Task: estimate the r2SCAN result for the chromium iridium silicide CrIrSi (space group Pnma).
Answer: atomic volume 14.1 Å^3/atom

Q: What does r2SCAN+rVV10 give for Mn2TiSn (space group Fm-3m)?
A: The theoretical E_gap is 0.00 eV.

Q: What does HSE06 give for Ca2CuZn2Sb3 (space group P63/mmc)?
A: The atomic volume is 25.0 Å^3/atom.

Q: What does HSE06+D3 give for TlNO2 (space group Amm2)?
A: The magnetic moment per atom is 0.00 μ_B/atom.

Task: estimate the r2SCAN+U result for the copper iron fluoride CuFeF6 (space group Pn-3).
Answer: E_f -2.16 eV/atom

Q: What does AFQMC on the volume (with the RPA's size correction and r2SCAN's curve) give for the strontium bromide SrBr2 (space group C2/m)?
A: The volume from auxiliary-field quantum Monte Carlo is 35.12 Å^3/atom and the auxiliary-field QMC bulk modulus B is 16 GPa.
Experiment gives SrBr2 (P4/n) a volume of 32.22 Å³/atom (diffraction).

Q: What does DD-r2SCANH with spin-orbit coupling give for NaGe2N3 (space group Imm2)?
A: The theoretical E_gap is 3.15 eV.

Task: estimate the HSE06 result for the lithium niobium oxide Li3NbO4 (space group Pmn2_1).
Answer: theoretical minimum direct energy gap 7.27 eV, ρ 3.28 g/cm³ and energy above the convex hull of competing phases -27 meV atom⁻¹

Q: What does r2SCAN give for GdMgTl intermetallic (space group P-62m)?
A: The E_f is -0.41 eV/atom.

Q: What does PET-MAD give for Zr2TiSi6 (space group Cmcm) (temperature: 1600)?
A: The mean linear thermal expansion coefficient from 300 to 1600 K by molecular dynamics with a universal interatomic potential is 12.8 10⁻⁶/K and the max-to-min spread Δα of the unit-cell axial expansivities between 300 and 1600 K in MD simulations using a universal potential is 8.4 10⁻⁶/K.

Task: estimate the r2SCAN+rVV10 result for the manganese titanium oxide Mn2TiO6 (space group Pm).
Answer: atomic volume 9.9 Å^3/atom

Q: What does DD-r2SCANH with spin-orbit coupling give for Rb2Ca(SeO3)2 (space group R-3m)?
A: The minimum direct energy gap less the fundamental gap with the dielectric-dependent hybrid DD-r²SCANH is 0.07 eV.